## rhombohedral Sc₂O₃ (scandia) in #167, under an applied pressure of 15 GPa
LDA results
computed minimum direct band gap: 4.415 eV
measured: Sc2O3 (Ia-3) at ambient pressure: band gap = 6.3 eV

## monoclinic Y₃AlO₆ in #8, biaxial ε∥ = -2.4%, (001) plane
GGA-PBE results
remark: doubtful
hole effective mass (harmonic mean over directions): 3.445 m_0

## MoO3, sheet
GGA-PBE results
hole effective mass (harmonic mean over directions): 1.252 m_0

## shandite-type Co₃Sn₂S₂, (0001)-layered antiferromagnetic order
GGA-PBEsol results
magnetic moment per atom: 0.00 μ_B/atom
measured: Co3Sn2S2 (R-3m): saturation moment per atom = 0.1286 μB (single crystal, 2 K, SQUID magnetometry)